[r2SCAN+rVV10] Ta2VBi [P2_1/m]: maximum local moment m_max = 1.66 μ_B, saturation magnetisation μ_0M_s = 0.01 T, absolute spin polarisation at the Fermi level = 2 %, FM stabilisation energy against the most favourable competing order = -31 meV per magnetic atom
[r²SCAN] Mn2GaGe [P4/mmm]: maximum local moment m_max = 3.71 μ_B, saturation magnetisation μ_0M_s = 0.00 T, absolute spin polarisation at the Fermi level = 0.00 %, FM stabilisation energy against the most favourable competing order = -133 meV per magnetic atom
[r2SCAN+U] MnTi2GeO6 [P1]: maximum local moment m_max = 4.15 μ_B, saturation magnetisation μ_0M_s = 0.00 T, FM stabilisation energy against the most favourable competing order = -24 meV per magnetic atom
[r²SCAN] Fe7Co8Sn [R-3m]: maximum local moment m_max = 3.14 μ_B, saturation magnetisation μ_0M_s = 2.15 T, absolute spin polarisation at the Fermi level = 14 %, FM stabilisation energy against the most favourable competing order = 19 meV per magnetic atom
[r2SCAN+rVV10] Ti3AuSb5 [P-421m]: maximum local moment m_max = 0.43 μ_B, saturation magnetisation μ_0M_s = 0.00 T, absolute spin polarisation at the Fermi level = 0.00 %
[r²SCAN] Co2Ga3 [P-3m1] (remark: the magnetic order is undecided): maximum local moment m_max = 0.71 μ_B, saturation magnetisation μ_0M_s = 0.23 T, absolute spin polarisation at the Fermi level = 43 %, FM stabilisation energy against the most favourable competing order = 1 meV per magnetic atom
[r2SCAN+U] Cu2B2O5 [C2/m]: maximum local moment m_max = 0.72 μ_B, saturation magnetisation μ_0M_s = 0.00 T, FM stabilisation energy against the most favourable competing order = -19.3 meV per magnetic atom
[r2SCAN+U] MnSnVO6 [P21/c] (remark: the magnetic order is undecided): maximum local moment m_max = 3.34 μ_B, saturation magnetisation μ_0M_s = 0.44 T, FM stabilisation energy against the most favourable competing order = 0.0 meV per magnetic atom
[r²SCAN] Ni2Au [P-3] (remark: the magnetic order is undecided): maximum local moment m_max = 0.85 μ_B, saturation magnetisation μ_0M_s = 0.45 T, absolute spin polarisation at the Fermi level = 66 %, FM stabilisation energy against the most favourable competing order = 0.0 meV per magnetic atom
[r2SCAN+U] CaVHSiO4 [C2/c]: maximum local moment m_max = 1.38 μ_B, saturation magnetisation μ_0M_s = 0.00 T, FM stabilisation energy against the most favourable competing order = -19 meV per magnetic atom
[r²SCAN] TiZnSn6 [P-3] (remark: the magnetic order is undecided): maximum local moment m_max = 1.41 μ_B, saturation magnetisation μ_0M_s = 0.05 T, absolute spin polarisation at the Fermi level = 41 %, FM stabilisation energy against the most favourable competing order = 0.0 meV per magnetic atom
[r2SCAN+rVV10] RhVS3 [Pnma]: maximum local moment m_max = 1.63 μ_B, saturation magnetisation μ_0M_s = 0.00 T, FM stabilisation energy against the most favourable competing order = -7 meV per magnetic atom
[r²SCAN] Li6Nb4Mn5H30 [I4] (remark: the magnetic order is undecided): maximum local moment m_max = 0.39 μ_B, saturation magnetisation μ_0M_s = 0.04 T, FM stabilisation energy against the most favourable competing order = 3 meV per magnetic atom
[r²SCAN] Cu3RuO5 [P-1]: maximum local moment m_max = 1.10 μ_B, saturation magnetisation μ_0M_s = 0.00 T, absolute spin polarisation at the Fermi level = 0.00 %
[r2SCAN+U] MgSn2VO6 [R-3]: maximum local moment m_max = 1.55 μ_B, saturation magnetisation μ_0M_s = 0.00 T, FM stabilisation energy against the most favourable competing order = -2 meV per magnetic atom
[r²SCAN] FeCoSi [C2/m] (remark: the magnetic order is undecided): maximum local moment m_max = 2.91 μ_B, saturation magnetisation μ_0M_s = 0.00 T, absolute spin polarisation at the Fermi level = 0.00 %
[r2SCAN+U] PtTiF4 [P4/nmm] (remark: the magnetic order is undecided): maximum local moment m_max = 0.65 μ_B, saturation magnetisation μ_0M_s = 0.09 T, absolute spin polarisation at the Fermi level = 17 %, FM stabilisation energy against the most favourable competing order = 0.0 meV per magnetic atom
[r2SCAN+rVV10] Ir2WO7 [P2_1] (remark: the magnetic order is undecided): maximum local moment m_max = 0.20 μ_B, saturation magnetisation μ_0M_s = 0.01 T, absolute spin polarisation at the Fermi level = 6 %, FM stabilisation energy against the most favourable competing order = 0.0 meV per magnetic atom
[r2SCAN+U] copper(II) metasilicate (CuSiO3) [C2/c]: maximum local moment m_max = 0.72 μ_B, saturation magnetisation μ_0M_s = 0.00 T, FM stabilisation energy against the most favourable competing order = -15 meV per magnetic atom
[r²SCAN] SrCo2NbN3 [P2_1/c]: maximum local moment m_max = 1.33 μ_B, saturation magnetisation μ_0M_s = 0.00 T, absolute spin polarisation at the Fermi level = 0.00 %, FM stabilisation energy against the most favourable competing order = -20 meV per magnetic atom
[r2SCAN+rVV10] CuNiCoSnS4 [P2_1/c]: maximum local moment m_max = 2.13 μ_B, saturation magnetisation μ_0M_s = 0.00 T, absolute spin polarisation at the Fermi level = 0.00 %, FM stabilisation energy against the most favourable competing order = -25 meV per magnetic atom
[r²SCAN] Hf5Fe2Cu [Cm]: maximum local moment m_max = 2.44 μ_B, saturation magnetisation μ_0M_s = 0.00 T, absolute spin polarisation at the Fermi level = 0.00 %, FM stabilisation energy against the most favourable competing order = -17 meV per magnetic atom
[r²SCAN] Sr4CoFeN4 [Amm2]: maximum local moment m_max = 2.42 μ_B, saturation magnetisation μ_0M_s = 0.00 T
[r2SCAN+U] Ba2Ni2O5 [R-3m]: maximum local moment m_max = 1.73 μ_B, saturation magnetisation μ_0M_s = 0.00 T, FM stabilisation energy against the most favourable competing order = -334 meV per magnetic atom
[HSE] Ni2Mo3O8 [P6_3mc]: maximum local moment m_max = 1.72 μ_B, saturation magnetisation μ_0M_s = 0.33 T, FM stabilisation energy against the most favourable competing order = 1 meV per magnetic atom; vs measured: ordered moment 1.1 μB (hexagonal, polar honeycomb M2Mo3O8 type, single crystal, for Ni, 2 K, single-crystal neutron diffraction)
[r2SCAN+U] La2TbTiO6 [Pmc2_1] (remark: 4f moments left out): maximum local moment m_max = 0.65 μ_B, saturation magnetisation μ_0M_s = 0.00 T, FM stabilisation energy against the most favourable competing order = -4 meV per magnetic atom
[r²SCAN] Fe3H [I4/mmm]: maximum local moment m_max = 2.59 μ_B, saturation magnetisation μ_0M_s = 2.42 T, absolute spin polarisation at the Fermi level = 34 %, FM stabilisation energy against the most favourable competing order = 332 meV per magnetic atom
[r²SCAN] Ti2MoTe4 [C2/m]: maximum local moment m_max = 1.66 μ_B, saturation magnetisation μ_0M_s = 0.00 T, absolute spin polarisation at the Fermi level = 100 %, FM stabilisation energy against the most favourable competing order = -27 meV per magnetic atom
[r²SCAN] Ti3VMn2C [P4/mmm] (remark: the magnetic order is undecided): maximum local moment m_max = 2.74 μ_B, saturation magnetisation μ_0M_s = 0.09 T, absolute spin polarisation at the Fermi level = 9 %
[r²SCAN] CoBe [Pm-3m]: maximum local moment m_max = 0.51 μ_B, saturation magnetisation μ_0M_s = 0.31 T, absolute spin polarisation at the Fermi level = 64 %, FM stabilisation energy against the most favourable competing order = 13.3 meV per magnetic atom
[r²SCAN] Rb5ZnGeBr3 [P-4m2]: maximum local moment m_max = 0.16 μ_B, saturation magnetisation μ_0M_s = 0.00 T
[r²SCAN] Fe2Al2Ge [I4/mmm]: maximum local moment m_max = 1.47 μ_B, saturation magnetisation μ_0M_s = 0.00 T, absolute spin polarisation at the Fermi level = 0.00 %, FM stabilisation energy against the most favourable competing order = -64 meV per magnetic atom